First-principles data

monoclinic Mg5S3Se2 [Cm], ε_biax = +2.4% in the (001) plane, all other strains zero
functional: AK13
calculated lowest direct bandgap: 5.408 eV

rhombohedral Cd2YAsO6 [R3]
functional: GW (G₀W₀@r2SCAN)
calculated lowest direct bandgap: 3.601 eV

wurtzite zinc telluride, ε_biax = -0.75% in the (10-10) plane
functional: hybrid DFT (HSE06)
calculated lowest direct bandgap: 2.304 eV
lab value: ZnTe (P63mc): band gap 2.3 eV (nanostructure, micro-photoluminescence of single nanowires at room temperature)

wurtzite cadmium(II) sulfide, ε_biax = +4.5% in the (0001) plane
functional: DFT (LDA)
calculated lowest direct bandgap: 0.889 eV
lab value: unstrained CdS (hexagonal, P63mc): band gap 2.42 eV

orthorhombic yttrium scandium gallium nitride Y2Sc2GaN5 [Immm]
functional: SCAN
calculated lowest direct bandgap: 1.199 eV

monoclinic scandium indium yttrium nitride Sc2InYN4 [C2/m]
functional: evGW0@r2SCAN
calculated lowest direct bandgap: 2.192 eV

trigonal tin mercury sulfide SnHgS2 [P3m1]
functional: hybrid DFT (HSE06)
remark: doubtful: it relaxed to a cell whose proportions differ from the given one's by over 8%
calculated lowest direct bandgap: 1.126 eV

rhombohedral BaB2GeO6 [R-3], +1.5% strain applied along the [0001] axis
functional: hybrid DFT (HSE06)
calculated lowest direct bandgap: 6.503 eV

zinc-blende SiGe, ε = +3.6% along [001], all other strain components zero
functional: hybrid DFT (HSE06)
calculated lowest direct bandgap: 1.986 eV
elastic strain energy: 12.61 meV atom⁻¹
applied uniaxial stress (σ > 0 for tension): 5.176 GPa

tetragonal calcium strontium tin oxide Ca2SrSn2O7 [I4/mmm]
functional: BEEF-vdW
calculated lowest direct bandgap: 2.299 eV

monoclinic Si4GeSn3 [P2], ε = +2.4% along [001], all other strain components zero
functional: hybrid DFT (HSE06)
remark: doubtful
calculated lowest direct bandgap: 0.219 eV

wurtzite zinc monoselenide [P63mc], ε_biax = +2% in the (11-20) plane
functional: evGW0@r2SCAN
calculated lowest direct bandgap: 2.552 eV
lab value: unstrained ZnSe (wurtzite, P63mc): band gap 2.83 eV (300 K)